{"formula": "Ca2Cu3AlGa4", "sg": "P-4m2", "xc": "PET-OMat-S (machine-learned potential)", "elastic constant C44 [GPa]": 32.43, "Poisson's ratio (Hill average)": 0.330, "longitudinal speed of sound in a polycrystal [km/s]": 4.388, "transverse speed of sound in a polycrystal [km/s]": 2.212, "elastic Debye temperature [K]": 280.0}
{"formula": "Mg2Cd3S3Se2", "sg": "Imm2", "xc": "vdW-DF2", "remark": "doubtful: it includes the strain energy of another functional's geometry", "formation energy [eV/atom]": -1.16}
{"formula": "SrMnAs", "sg": "P4/nmm", "case": "at 4.5 GPa", "xc": "DFT (PBEsol)", "bulk modulus [GPa]": 46}
{"formula": "hcp Ru", "sg": "P63/mmc", "case": "+0.8% biaxial strain in the (0001) plane", "xc": "SCAN", "theoretical band gap [eV]": 0.00, "observed": "unstrained Ru (hexagonal, P63/mmc): band gap = 0 eV (a metal, no gap)"}
{"formula": "Nb2Ti2BiSb", "sg": "I4mm", "case": "on the lattice of Zr2Ti2BiSb", "xc": "DFT (PBEsol)", "density of states within about 0.2 eV of the Fermi level [states/eV per atom]": 0.928, "elastic constant C11 [GPa]": 85.41, "elastic constant C12 [GPa]": 48.02, "elastic constant C13 [GPa]": 139.9, "elastic constant C33 [GPa]": 37.46, "elastic constant C44 [GPa]": -8.61}
{"formula": "Cu4InGaAl2S8", "sg": "Amm2", "case": "-1% uniaxial strain along [100]", "xc": "r2SCAN meta-GGA", "volume [Å³/atom]": 19.0}
{"formula": "CsCl-type MnPd", "xc": "WC", "remark": "not the ground state", "volume [Å³/atom]": 14.6, "observed": "volume = 15.63 Å³/atom (diffraction)"}
{"formula": "NiCu9", "sg": "Cm", "case": "-3% uniaxial strain along [001]", "xc": "MEAM (force field)", "energy relative to the unstrained cell [meV/atom]": 4.041, "uniaxial stress, positive in tension [GPa]": -3.596}
{"formula": "Cd2GeSe4", "sg": "Aem2", "xc": "MACE-MPA-0 (machine-learned potential)", "formation energy [eV/atom]": -0.41}
{"formula": "KTaF6", "sg": "P42/mcm", "xc": "HSE06 hybrid DFT", "volume [Å³/atom]": 17.6}
{"formula": "Cd3PbS2Te2", "sg": "Pm", "case": "on the lattice of Cd3HgS2Te2", "xc": "DFT (PBEsol)", "theoretical smallest direct gap [eV]": 0.813}
{"formula": "In2B2Al3As7", "sg": "R3m", "case": "-3% biaxial strain in the (0001) plane", "xc": "DFT (PBEsol)", "reflectance at 589 nm [%]": 36.66, "refractive index at 589 nm": 3.971, "extinction coefficient at 589 nm": 0.606, "refractive index at 193 nm": 1.231, "extinction coefficient at 193 nm": 2.664}
{"formula": "SrLaAgSe3", "sg": "C2/m", "case": "+1.5% biaxial strain in the (010) plane", "xc": "HSEsol", "theoretical smallest direct gap [eV]": 1.661}
{"formula": "MnCo", "sg": "Pm-3m", "case": "+4.5% uniaxial strain along [001], other dimensions held", "xc": "PBEsol+DMFT", "largest lasting moment of a d shell in the paramagnet [μB]": 3.247, "largest instantaneous moment of a d shell [μB]": 3.475}
{"formula": "CaSnZn2O4", "sg": "P2/m", "xc": "r2SCAN meta-GGA", "electron effective mass [m_e]": 0.35}
{"formula": "La3TaS7", "sg": "Cmcm", "case": "+3% biaxial strain in the (001) plane, other dimensions held", "xc": "M06-2X", "theoretical smallest direct gap [eV]": 4.434}